Crystal, Space group, System, Theory, Remark, Result, expt.
CuMnO7V2, C2, -, SevenNet-l3i5 (machine-learned potential), -, lowest optical phonon at the zone centre (negative if imaginary) 48.58 cm⁻¹, -
AlCoCuTi, P4mm, -, SCAN, -, computed band gap 0.00 eV, -
EuKPd5Zn5, Cmm2, in the KEuPd5Cu5 lattice, revPBE+U, -, computed band gap 0.00 eV, -
LuN3Sc2, Immm, "+2.4% uniaxial deformation along [001], cell otherwise fixed", r2SCAN, -, computed band gap 0.26 eV, -
Al3As6GaIn2, Cm, -, PBE, -, electron effective mass 0.04 m_e, -
TaW2CN2, Amm2, -, PBE, -, lattice constant a 2.858 Å; lattice constant b 8.783 Å; lattice constant c 5.076 Å; density 15.34 g/cm³; mean distance to the nearest neighbour 2.207 Å, -
Ge3MnS2Se2, Imm2, +1.5% isotropic strain within the (001) plane, MACE-MPA-0 (machine-learned potential), -, "energy relative to the unstrained cell 4.494 meV/atom; mean in-plane stress, positive in tension 2.242 GPa", -
MoW7, P-4m2, uniaxial strain ε = -1.5% along [110], r2SCAN, -, volume 16.1 Å³/atom, -
SrBaZr2O6, Amm2, -, SevenNet-0+D3(BJ) (machine-learned potential), -, lowest optical phonon at the zone centre (negative if imaginary) -29.73 cm⁻¹, -
Mo3S8Ta, Imm2, uniaxial strain ε = -0.5% along [010], GFN1-xTB (tight binding), -, computed band gap 0.00 eV, -
Ga2In2Se3Te, P3m1, "(0001) biaxial strain, ε_∥ = -2.4%, ε_⊥ = 0", r²SCAN+D3(BJ), -, mean distance to the nearest neighbour 2.576 Å; shortest distance from Se to its first shell of neighbours 2.497 Å; longest distance from Se to its first shell of neighbours 2.609 Å, -
O2SZn3, Imm2, -, PET-OMAD-S (machine-learned potential), -, volume 13.9 Å³/atom, -
F2Fe, P4_2/mnm, uniaxial strain ε = -1% along [110], PBEsol, not the ground state, "density of states within about 0.2 eV of the Fermi level 0.594 states/eV per atom; spin polarisation near the Fermi level -100 %; largest spin moment on one atom 3.668 μB; energy relative to the unstrained cell 0.854 meV/atom; uniaxial stress, positive in tension -1.736 GPa", "unstrained F2Fe (rutile, P42/mnm): ordered moment = 4.05 μB (powder, for Fe, neutron diffraction)"
M'-O4TaY, P2/c, +3% isotropic strain within the (100) plane, PBEsol, -, "hole mass (harmonic mean over directions) 1.892 m_e; energy relative to the unstrained cell 16.34 meV/atom; mean in-plane stress, positive in tension 6.908 GPa", -
Pb2S2SeZn, Cm, in the Pb2SnS2Se lattice, PBE, -, mean distance to the nearest neighbour 2.617 Å; mean distance from the Zn site to its 6 nearest neighbours 2.943 Å, -
BaCaSn2O6, Pm, -, LDA, -, density 6.347 g/cm³; mean distance to the nearest neighbour 2.139 Å; lattice constant a 4.063 Å; lattice constant b 5.731 Å; lattice constant c 5.740 Å; β of the conventional cell 90.72 °, -